Volume: calculated and measured

KCo2In9 (P6/mmm)
- calculated, DFT-LDA: 22.24 Å³/atom
- calculated, PET-MAD-S 1.6 (machine-learned potential): 23.38 Å³/atom
- calculated, MACE-MPA-0 (machine-learned potential): 24.6 Å³/atom
- calculated, optB88-vdW: 24.11 Å³/atom
- calculated, r2SCAN meta-GGA: 23.39 Å³/atom
- calculated, DFT (PBE): 24.36 Å³/atom
- calculated, DFT (PBEsol): 22.82 Å³/atom
- calculated, vdW-DF: 26.16 Å³/atom
- lab: 23.63 Å³/atom (293 K, diffraction)

Eu3In2P4 (Pnnm)
- calculated, r2SCAN meta-GGA: 25.15 Å³/atom
- calculated, revPBE+D3: 23.57 Å³/atom
- calculated, optB88-vdW: 25 Å³/atom
- calculated, r2SCAN+rVV10: 24.78 Å³/atom
- calculated, DFT-LDA: 22.88 Å³/atom
- calculated, PBE0: 26.1 Å³/atom
- calculated, HSE06 hybrid DFT: 26.13 Å³/atom
- calculated, LAK: 26.46 Å³/atom
- lab: 25.59 Å³/atom (90 K, diffraction)

NaZnMoO4(OH) (Pnma)
- calculated, r2SCAN meta-GGA: 12.28 Å³/atom
- calculated, r2SCAN+rVV10: 12.06 Å³/atom
- lab: 12.46 Å³/atom (diffraction)

C6H6BrN5 (P21)
- calculated, r2SCAN+rVV10: 11.08 Å³/atom
- lab: 11.60 Å³/atom (298 K, diffraction)

C6H4ClNO3 (P21/c)
- calculated, r2SCAN+rVV10: 10.43 Å³/atom
- lab: 11.22 Å³/atom (293 K, diffraction)

C8H8Br2CoN4 (I4122)
- calculated, r2SCAN+rVV10: 11.92 Å³/atom
- lab: 12.41 Å³/atom (293 K, diffraction)

YbRhIn5 (P4/mmm)
- calculated, r2SCAN meta-GGA: 22.73 Å³/atom
- lab: 22.45 Å³/atom (diffraction)

B2 CeMg (Pm-3m)
- calculated, PET-OMat-S (machine-learned potential): 27.98 Å³/atom
- calculated, DFT (PBE): 28.47 Å³/atom
- calculated, DFT-LDA: 26.08 Å³/atom
- lab: 29.61 Å³/atom (diffraction)